Computed values

We ran PET-OMAD-S (machine-learned potential) on chalcopyrite copper aluminium ditelluride and found that its shear modulus (Hill average) is 21.28 GPa, its Young's modulus (Hill average) is 56.70 GPa, its elastic constant C11 is 73.34 GPa, its elastic constant C12 is 47.13 GPa, its elastic constant C13 is 47.94 GPa and its elastic constant C33 is 73.76 GPa.

When HfNbC$_{2}$ [P4/mmm, no. 123] (1 + 1 superlattice) is calculated with rev-vdW-DF2, the calculated band gap is 0.00 eV.

When AgCNi$_{3}$ [Pm$\bar{3}$m, no. 221] (on the lattice of MgCNi3) is calculated with revPBE, the net magnetic moment is 0.14 μB per atom.

When Al2PN [P-4m2] is calculated with DFT (PBEsol), the bulk modulus is 124 GPa.

We ran DFT-LDA on YNiBC [P4/nmm, no. 129] and found that its density of states within about 0.2 eV of the Fermi level is 0.193 states/eV per atom.

We ran GLLB-SC on InAlP$_{2}$ [P$\bar{4}$m2, no. 115] (on the lattice of GaAlP2) and found that its mean electron effective mass is 0.36 electron masses.

When ZrHfN$_{2}$ [R$\bar{3}$m, no. 166] is calculated with PET-OMAD-S (machine-learned potential), the elastic constant C44 is 192.1 GPa, the Poisson's ratio (Hill average) is 0.263, the longitudinal speed of sound in a polycrystal is 6.443 km/s, the transverse speed of sound in a polycrystal is 3.656 km/s and the elastic Debye temperature is 534.9 K.

In experiments on Li (bcc, Im-3m), the bulk modulus is 12 GPa. When fcc elemental lithium is calculated with DFT (PBEsol), the bulk modulus is 14 GPa.

We ran PET-OMAD-S (machine-learned potential) on K$_{8}$Se$_{3}$S [Pm$\bar{3}$m, no. 221] and found that its shear modulus (Hill average) is 8.51 GPa, its Young's modulus (Hill average) is 22.00 GPa, its highest zone-centre vibration of the computed cell is 154.3 cm⁻¹, its energy of mixing from K2S and K2Se in the Fm-3m structure is 1.751 meV/atom, its Poisson's ratio (Hill average) is 0.293 and its longitudinal speed of sound in a polycrystal is 3.591 km/s.

Measurements on CaCd2P2 (P-3m1) find a band gap of 1.58 eV (powder, photoluminescence). When CaCd2P2 [P-3m1] is calculated with PBE0@PBE, the calculated band gap is 2.34 eV.

We ran DFT (PBEsol) on AlBNAs [R3m, no. 160] (at 2 GPa) (remark: doubtful: the gap is so narrow that the bands may be crossed or inverted) and found that its calculated band gap is 0.12 eV.

We ran DFT (PBE) on AlH3 [R-3c] (at 10 GPa) and found that its hole mass (harmonic mean over directions) is 1.038 m_e.

We ran DFT (PBEsol) on VTaCO [P$\bar{6}$m2, no. 187] and found that its density is 9.372 g/cm³, its mean distance to the nearest neighbour is 2.043 Å, its lattice constant a is 3.539 Å, its lattice constant c is 4.246 Å and its mean distance from the O site to its 5 nearest neighbours is 2.075 Å.

In experiments on ScS (Fm-3m), the electron–phonon coupling constant is 0.61 (rocksalt, ceramic, by McMillan's formula, specific heat with McMillan formula). We ran r2SCAN meta-GGA on rock salt scandium monosulphide and found that its electron-phonon coupling constant λ is 0.911 and its electrons' mean free path at 300 K is 2.615 nm.

In experiments on unstrained BAs (cubic (zinc blende), F-43m), the band gap is 1.82 eV (single crystal, 300 K, UV-visible absorption). When c-boron monoarsenide (+3% biaxial strain in the (001) plane) is calculated with SCAN, the calculated band gap is 0.80 eV.

Measurements on SnS (Fm-3m) find a volume of 24.39 Å³/atom (diffraction). We ran rev-vdW-DF2 on rock salt stannous sulfide [Fm$\bar{3}$m, no. 225] and found that its volume is 25.7 Å³ per atom.

We ran HSE06@PBE on GeSiO$_{4}$ [I$\bar{4}$, no. 82] and found that its calculated smallest direct gap is 6.853 eV.

We ran DFT (PBEsol) on AgCd [Pm-3m] (+2.4% uniaxial strain along [111]) and found that its resistivity times mean free path, ρλ (in the basal plane) is 8.928 10⁻¹⁶ Ω m², its resistivity times mean free path, ρλ (along c) is 8.750 10⁻¹⁶ Ω m² and its uniaxial stress, positive in tension is 2.038 GPa.

We ran r2SCAN meta-GGA on LuLi [Pm$\bar{3}$m, no. 221] and found that its bulk modulus is 34 GPa.

When HfZr$_{2}$N$_{3}$ [P$\bar{3}$m1, no. 164] is calculated with WC (remark: doubtful: it includes the strain energy of another functional's geometry), the formation energy is -2.17 eV per atom.

When unstrained VAl3 (D0_22, I4/mmm) is measured, a = 3.78, c = 8.33 Å. We ran DFT (PBEsol) on D022 vanadium trialuminide (-2.4% uniaxial strain along [110]) and found that its lattice constant a is 3.696 Å, its lattice constant c is 8.279 Å, its density is 3.873 g/cm³, its mean distance to the nearest neighbour is 2.580 Å, its shortest distance from V to its first shell of neighbours is 2.580 Å and its longest distance from V to its first shell of neighbours is 2.775 Å.

When AgAl [I4$_{1}$/amd, no. 141] is calculated with DFT (PBEsol), the bulk modulus is 103 GPa.

In the lab, Be2C (Fm-3m) at ambient pressure shows a volume of 6.77 Å³/atom (diffraction). When diberyllium carbide [Fm$\bar{3}$m, no. 225] (at 20 GPa) is calculated with r2SCAN meta-GGA, the volume is 6.2 Å³ per atom.

When CsCl-type TiRu (at 1.5 GPa) is calculated with r2SCAN meta-GGA, the electron-phonon coupling constant λ is 0.129 and the electrons' mean free path at 300 K is 37.40 nm.